Computed values

| crystal | space group | system | functional | remark | result | experiment |
|---|---|---|---|---|---|---|
| LaLuAl2O6 | R32, no. 155 | biaxially strained by +2.4% in the (0001) plane, cell otherwise fixed | PET-MAD-S 1.6 (machine-learned potential) | - | E_strain 18.18 meV per atom; mean in-plane stress σ_∥ (positive = tensile) 11.10 GPa | - |
| RuCoAs | P4/nmm, no. 129 | - | PET-OMat-S (machine-learned potential) | without LO-TO splitting | highest phonon wavenumber at q = 0 (without LO–TO splitting) 309 cm^-1 | - |
| CuGaBSe4 | I-4, no. 82 | - | MACE-MPA-0 (machine-learned potential) | - | V/N 21 Å³/atom | - |
| 2H-MoTe2 | P63/mmc, no. 194 | ε = +2% along [11-20], all other strain components zero | HSE06@PBE | - | calculated energy gap 1.1 eV | unstrained MoTe2 (P63/mmc): band gap = 1.0 eV (single crystal, resistivity versus temperature) |
| Fe3Co6InAl2 | Immm, no. 71 | biaxially strained by -3.6% in the (001) plane, cell otherwise fixed | MACE-MPA-0 (machine-learned potential) | - | E_strain 54.81 meV per atom; mean in-plane stress σ_∥ (positive = tensile) -22.14 GPa | - |
| Ba3Sn2TiO9 | P4/mmm, no. 123 | +1.6% (100) biaxial strain | HSE06 | - | calculated energy gap 2.7 eV | - |
| α-Ti | - | -1% (0001) biaxial strain | MACE-MPA-0 (machine-learned potential) | - | V/N 17 Å³/atom | unstrained Ti (P63/mmc): volume = 17.66 Å³/atom (diffraction) |
| CdZnS2 | P3m1, no. 156 | biaxially strained by -3% in the (11-20) plane, cell otherwise fixed | PET-OMAD-S (machine-learned potential) | - | E_strain 20.18 meV per atom; mean in-plane stress σ_∥ (positive = tensile) -5.199 GPa | - |
| wurtzite GaSb | P63mc | at 2 GPa | HSE06 | - | calculated energy gap 0.8 eV | GaSb (P63mc): band gap = 0.84 eV (nanostructure, monochromated valence EELS onset) |
| BiScO3 | R3m, no. 160 | at 5 GPa | r2SCAN | - | V/N 14 Å³/atom | BiScO3 (C2) at ambient pressure: volume = 13.73 Å³/atom (diffraction) |
| WMoSe4 | - | two-dimensional (2D) nanosheet, in-plane strain: +1%, biaxial | WC | - | E_vac − E_CBM 3.8 eV | - |
| LaAlO3 | R-3 | - | PBEsol | - | formation enthalpy -3.1 eV per atom | La2Al2O6 (R-3c): formation enthalpy = -3588 kJ/mol (298 K) |
| Ga6As3PSb2 | P1 | -1.5% biaxial strain in the (001) plane | PET-OMat-S (machine-learned potential) | - | V/N 25 Å³/atom | - |
| zeta-Mn2N | Pbcn | +2.4% uniaxial strain along [001] | PBEsol | - | electronic DOS in a window of about ±0.4 eV centered on the Fermi energy 0.770 states/eV per atom; electron spin polarization in an energy window around E_F 3.89 %; maximum local spin moment 2.110 μ_B | unstrained Mn2N (orthorhombic, Pbcn): ordered moment = 1.6 μB (for Mn, 120 K) |
| PbRuAs2 | R3m | - | PBEsol | - | electronic DOS in a window of about ±0.2 eV centered on the Fermi energy 0.810 states/eV per atom; avg. Fermi velocity v_F 3.881 10⁵ m/s | - |
| fluorite TiO2 | Fm-3m, no. 225 | - | PBEsol | - | formation enthalpy -2.9 eV per atom | TiO2 (phase not stated): formation enthalpy = -224.6 kcal/mol |
| stannite-type Cu2ZnSnSe4 | - | +0.8% (001) biaxial strain | PBEsol | - | calculated energy gap 0.0 eV | unstrained Cu2ZnSnSe4 (kesterite, I-4): band gap = 1.05 eV (direct, at zone centre, diffuse reflectance and transmission) |
| ScFe2BiO6 | R3, no. 146 | - | SevenNet-0 (machine-learned potential) | without LO-TO splitting | highest phonon wavenumber at q = 0 (without LO–TO splitting) 668 cm^-1 | - |
| rock-salt TiN | Fm-3m | +4.5% shear strain between [001] and [110] | GFN1-xTB (tight binding) | without LO-TO splitting | highest phonon wavenumber at q = 0 (without LO–TO splitting) 287 cm^-1 | - |
| In2BSb3 | Imm2, no. 44 | - | PBE | - | V/N 30 Å³/atom | - |
| MgCdZn2Se4 | P3m1 | - | LDA | - | V/N 24 Å³/atom | - |
| wurtzite BeTe | - | biaxially strained by +1.5% in the (0001) plane, cell otherwise fixed | GW (G0W0@PBEsol) | - | calculated energy gap 3.0 eV | unstrained BeTe (F-43m): band gap = 2.8 eV |
| Co3Ag3Sb2 | P4mm | - | PET-OMat-S (machine-learned potential) | - | lowest ω_opt(Γ) (< 0 if imaginary) 43.82 cm^-1 | - |
| MgHg2Te3 | P3m1, no. 156 | - | PET-OMAD-S (machine-learned potential) | - | V/N 34 Å³/atom | - |
| WSnS4 | Imma, no. 74 | uniaxial [010] strain of +0.5% | PBEsol | - | electronic DOS in a window of about ±0.4 eV centered on the Fermi energy 0.390 states/eV per atom; E_strain 0.080 meV per atom; applied uniaxial stress (σ > 0 for tension) 0.171 GPa | - |
| CdMgSSe | P3m1, no. 156 | uniaxial [1-100] strain of +0.5% | r2SCAN | - | electron effective mass m* 0.19 m0 | - |
| InTe | P63/mmc, no. 194 | - | RPBE | doubtful: it includes the strain energy of another functional's geometry | ΔE (vs. R3m phase) 81.06 meV per atom | - |
| rhombohedral CsGeBr3 | - | - | LDA | doubtful: the result may have an error that comes from the set-up or the analysis | electron effective mass m* 0.12 m0 | - |
| Bi3AsS3 | R3m, no. 160 | - | PBEsol | - | V/N 29 Å³/atom | - |
| CoBiTe | P2/m, no. 10 | uniaxial [100] strain of +1.2% | PET-MAD-S 1.6 (machine-learned potential) | - | E_strain 0.859 meV per atom; applied uniaxial stress (σ > 0 for tension) 1.022 GPa | - |
| Ag2LiCl2Br | P3m1, no. 156 | -1.5% (0001) biaxial strain | PBEsol | - | V/N 20 Å³/atom | - |
| Nb4AlN5 | C2/m, no. 12 | - | PBE | - | electronic DOS in a window of about ±0.2 eV centered on the Fermi energy 0.343 states/eV per atom | - |